Computed values

NpC6 (No. 123) was studied in GGA-PBEsol (remark: not the ground state), where its atomic volume equals 8.9 Å³/atom.
Pb3AsClBr2 (No. 123) was studied in TM, where its atomic volume equals 32.0 Å³/atom.
HfNi4S4 (No. 121) (+0.5% equibiaxial strain in (110)) was studied in PET-MAD-S 1.6 (machine-learned potential), where its atomic volume equals 16.4 Å³/atom.
Sc9In3N2 (P-3m1) was studied in HISS, where its atomic volume equals 19.3 Å³/atom.
Within PET-MAD-S 1.6+D3(BJ) (machine-learned potential), C5H3BrN2Se2 (No. 1) (under an applied pressure of 4 GPa) is found to have an atomic volume of 12.3 Å³/atom.
Within r²SCAN+D3(BJ), C10Br8 (No. 14) is found to have an atomic volume of 21.4 Å³/atom. Experimentally, C10Br8 (Pbcn) has a volume of 20.44 Å³/atom (100 K, diffraction).
Hf2Zr2Se7Te (No. 6) (+1.5% [100] uniaxial strain) was studied in r²SCAN+D3(BJ), where its atomic volume equals 26.4 Å³/atom.
Within rev-vdW-DF2, Si6C5Sn (P3m1) is found to have an atomic volume of 12.9 Å³/atom.
Y2AuMg (No. 225) was studied in SCAN+rVV10, where its atomic volume equals 24.0 Å³/atom.
Within PET-OMAD-S (machine-learned potential), YSc2Au3 (P4/mmm) is found to have an atomic volume of 19.9 Å³/atom.
Within PET-OMat-S (machine-learned potential), In4B3P7 (Imm2) is found to have an atomic volume of 19.0 Å³/atom.
MnCu2Ga (No. 225) (initially in the Fm-3m phase) was studied in GGA-PBEsol, where its atomic volume equals 12.5 Å³/atom.
NbW2Mo4 (C2/m) (-1.6% uniaxial strain along [001]) was studied in PET-MAD-S 1.6 (machine-learned potential), where its atomic volume equals 16.0 Å³/atom.
MnBi2O6 (No. 162) was studied in r²SCAN (remark: not the ground state), where its atomic volume equals 12.5 Å³/atom.
Sn4S2Se5Te (No. 156) was studied in rev-vdW-DF2, where its atomic volume equals 26.1 Å³/atom.
Within rVV10, 3R-TaSe2 (R3m) (at 8 GPa) is found to have an atomic volume of 20.2 Å³/atom. In the lab, TaSe2 (P63/mmc) at ambient pressure shows a volume of 21.75 Å³/atom (diffraction).